Calculated properties

NbReS₂Se₂ in P6̄m2; r2SCAN+D3(BJ); lattice parameter a: 3.349 Å; c-axis lattice parameter: 12.29 Å; theoretical density: 6.973 g cm⁻³; mean NN distance: 2.489 Å; minimum first-shell distance around Re: 2.405 Å; longest center-to-vertex distance in the Re coordination polyhedron: 2.405 Å
stannite-type Cu₂ZnGeSe₄, pressure: 4 GPa; PBE+D3(BJ); theoretical energy gap: 0.00 eV [expt.: Cu2ZnGeSe4 (phase not stated) at ambient pressure: band gap = 1.63 eV (direct)]
MnSiCl6 in R3; rev-vdW-DF2; theoretical density: 2.699 g cm⁻³; mean NN distance: 2.270 Å; lattice parameter a: 6.093 Å; c-axis lattice parameter: 16.98 Å; mean Si-site bond distance (CN = 6): 2.237 Å
HfSnS₂Se₂ in P3m1, under biaxial strain of -1.5% in the (0001) plane; PET-OMat-S+D3(BJ) (machine-learned potential); strain energy per atom: 5.348 meV/atom; average in-plane stress (tensile positive): -2.383 GPa
CuCrO₂ in C2/m, under biaxial strain of -0.5% in the (001) plane; HSE06; highest spin magnetic moment among all atomic sites: 2.867 μB [expt.: CuCrO2 (R-3m): ordered moment = 2.8 μB (for Cr, give or take 0.2, the largest moment of an elliptical helix, at 5 K, by neutron diffraction, on a single crystal)]
CsCl-type FeAl, -2% strain applied along the [001] axis; PBE; density of electronic states g(E) within roughly 0.2 eV on either side of the Fermi level: 1.099 states/eV per atom; average Fermi velocity: 3.031 10⁵ m/s; spin polarisation near the Fermi level: -78.00 %; highest spin magnetic moment among all atomic sites: 0.816 μB; strain energy per atom: 2.450 meV/atom; σ_uniaxial (tensile > 0): -3.090 GPa [expt.: unstrained FeAl (Pm-3m): ordered moment = 0 μB (for Fe)]
Si; rev-vdW-DF2; Voigt–Reuss–Hill shear modulus: 65.11 GPa; modulus of elasticity (Hill average): 157.0 GPa; C11: 155.5 GPa; C12: 55.58 GPa; C44: 77.74 GPa [expt.: shear modulus = 66.6 GPa (isotropic aggregate from single-crystal data), Young's modulus = 163 GPa, C11 = 166 GPa (cubic, single crystal, 298 K), C12 = 63.9 GPa (diamond cubic, single crystal, 300 K, picosecond acoustics phonon imaging), C44 = 79.59 GPa (diamond cubic, single crystal)]
YScAlInN4 in Cm, -2.4% uniaxial strain along [001]; r2SCAN; lattice parameter a: 10.66 Å; lattice constant b: 3.196 Å; c-axis lattice parameter: 5.646 Å; theoretical density: 5.775 g cm⁻³; mean NN distance: 2.145 Å; minimum first-shell distance around Al: 1.967 Å
Mg₃Hg₃As₂P in P6̄; PBE+SOC (remark: doubtful); density of electronic states g(E) within roughly 0.2 eV on either side of the Fermi level: 0.273 states/eV per atom
AlNbO4 in I-4m2; PBEsol; theoretical density: 4.460 g cm⁻³; mean NN distance: 1.929 Å; lattice parameter a: 3.798 Å; c-axis lattice parameter: 9.490 Å; mean Al-site bond distance (CN = 6): 1.930 Å
TaNbO₅ in P2/m; HSE06@PBE; theoretical lowest direct bandgap: 4.238 eV
Re₃MoTe₈ in P6̄m2; rev-vdW-DF2; theoretical density: 9.007 g cm⁻³; mean NN distance: 2.710 Å; lattice parameter a: 3.632 Å; c-axis lattice parameter: 27.04 Å; mean Re-site bond distance (CN = 6): 2.698 Å